DFT results

At the r²SCAN level, hexagonal hafnium mononitride (space group P6$_3$/mmc) shows a smallest principal plasma frequency ħω_p of 3.81 eV, an E$_p$,mid/E$_p$,max of the three principal plasma energies of 0.79, a fraction of incident solar radiation absorbed by a flat surface of 25 %, a daylight transmittance at a film thickness of 10 nm of 40 %, a −ε′/ε″ (633 nm) of 1.41 and a reflectance (633 nm) of 78 %.
According to DD-RSH-CAM with spin-orbit coupling, tetragonal CuAlSi$_2$As$_4$ (space group I$\bar{4}$) has a calculated energy gap of 1.36 eV.
At the r²SCAN level, hexagonal MgHfAlB$_6$ (space group P6mm) shows a volume per atom of 9.3 Å³/atom.
At the r2SCAN, Reuss's bound at 300 K level, tetragonal Re$_4$Al$_3$ (space group P4/nmm) shows a Reuss bulk modulus K$_R$ at 300 K (r2SCAN) of 242.3 GPa.
At the rev-vdW-DF2 level, orthorhombic PtSi$_2$ (space group Cmce) shows a volume per atom of 15.7 Å³/atom.
At the G0W0@r2SCAN, with spin-orbit coupling where it matters, averaged at 300 K, over all directions level, 2H-tungsten telluride shows a mean G₀W₀ electron effective mass of 0.53 m_0.
According to r²SCAN, TiRu6Ga5 (space group Cmmm) has a heat of formation of -0.47 eV per atom.
At the G0W0@r2SCAN level, DyTaN2S (space group P3m1) (remark: 4f levels left out) shows a calculated G₀W₀ quasiparticle gap to which the spectrum is aligned of 1.79 eV and a bandgap calculated with G0W0 of 1.79 eV.
At the r2SCAN+U level, monoclinic Tl$_2$V$_3$O$_7$ (space group C2/m) shows a volume per atom of 18.6 Å³/atom.
At the r²SCAN level, MnPd7 (space group Fm-3m) shows a maximum local magnetic moment of 4.27 Bohr magnetons, a magnetization of 0.63 T and a magnetic energy difference ΔE = E$_{other}$ − E$_{FM}$ (lowest-energy other order) of 28 meV per magnetic atom.
According to r²SCAN, hexagonal CuAl$_4$O$_8$H$_3$ (space group P$\bar{6}$m2) has a formation energy with respect to competing phases of 26 meV atom⁻¹.
At the r²SCAN level, tetragonal CaY$_4$As$_4$Te (space group I4/m) shows an elastic shear modulus of 49.5 GPa and an E-modulus of 120 GPa.
According to r²SCAN, the (10-1) surface of Cu2InAlSeS3 (space group P1) has an E$_{surf}$ of 0.51 J/m^2.
According to phonons at Γ and the response to a field (r2SCAN+rVV10), cubic SrPb$_3$Se$_4$ (space group Pm$\bar{3}$m) (temperature: 900, bands: hse06, carriers: electrons, doping: 19) has a zero-frequency dielectric constant ε(0) given to AMSET of 153.2 and a polar phonon effective energy ħω_eff of 18 meV.
At the strained cells' stresses (r2SCAN+rVV10) level, SnS (space group Ama2) (temperature: 600, bands: hse06, carriers: holes, doping: 19) shows a P-wave modulus M as provided to AMSET of 51 GPa.
At the PBEsol level, tetragonal MgNi$_4$Cd$_2$Sn (space group P4/mmm) shows a compression modulus of 132 GPa.
According to r²SCAN, the (103) surface of NbW3 (space group Immm) has a workfunction of 3.94 eV.
According to r2SCAN+rVV10, MgTeS3 (space group P63) has a total magnetic moment per atom of 0.00 Bohr magnetons per atom.
At the GW (G0W0@r2SCAN) level, rhombohedral CsKSb (space group R$\bar{3}$m) (start: r²SCAN) shows a calculated energy gap of 1.16 eV.
At the optB86b-vdW level, tetragonal germanium(IV) sulfide (space group P4$_2$/nmc) shows a heat of formation of -0.33 eV per atom. Measurements on GeS2 (P21/c) find a formation enthalpy of -0.431 eV per atom (at 298 K, by fluorine bomb calorimetry).
According to r2SCAN+rVV10, SrPtH4 (space group Immm) has a heat of formation of -0.61 eV per atom.
According to r²SCAN, tetragonal Be$_2$Si$_8$C$_9$ (space group P$\bar{4}$m2) has a density ρ of 3.14 g/cm3, a formation energy with respect to competing phases of 28 meV atom⁻¹ and a cohesive energy (E$_{coh}$) of 6.24 eV per atom.
According to HSE06 with spin-orbit coupling where it matters, at 300 K, rhombohedral MoSiN$_4$ (space group R3m) has a hole density-of-states effective mass (HSE06) of 1.85 m_0.
According to derived from displacements and Berry phases for the dielectric response (r2SCAN), monoclinic Gd2O3 (space group C2/m) has a mean polar phonon frequency of 120 1/cm.
At the r2SCAN+U with the gap of HSE06, with independent particles level, monoclinic TaVO$_5$ (space group Cc) shows a film extinction coefficient at 248 nm of 1.19 and a refractive index n of the film at 248 nm of 2.83.
According to r2SCAN+rVV10, Be6Al4Si8C11N4 (space group Cm) has a total magnetic moment per atom of 0.00 Bohr magnetons per atom.
According to Boltzmann equation in PET-MAD, on a structure that the potential relaxed and DFT didn't, monoclinic KCaCrO$_4$F (space group P2$_1$/c) (temperature: 300) has a mean relative phonon linewidth at 300 K (BTE, machine-learning potential) of 15.67 %.
According to HSE06, orthorhombic barium diselenide (space group C222$_1$) has a calculated min. direct gap of 1.72 eV.
At the PBEsol level, cubic VRu$_3$ (space group Pm$\bar{3}$m) shows a heat of formation of -0.07 eV per atom.
At the perturbation theory (r2SCAN) level, Zn2AuGaTe4 (space group I-42m) (temperature: 600, bands: hse06, carriers: holes, doping: 19) shows a high-frequency dielectric constant used as input to AMSET of 10.4.
At the r²SCAN level, the (112) surface of ZrSi2 (space group P42/nmc) shows a workfunction of 3.98 eV. Measurements on ZrSi2 (Cmcm) find a work function of 3.9 eV.
According to r2SCAN+U, TiV5O8 (space group Cm) (remark: the magnetic order is undecided) has a maximum local magnetic moment of 2.07 Bohr magnetons and a magnetization of 0.08 T.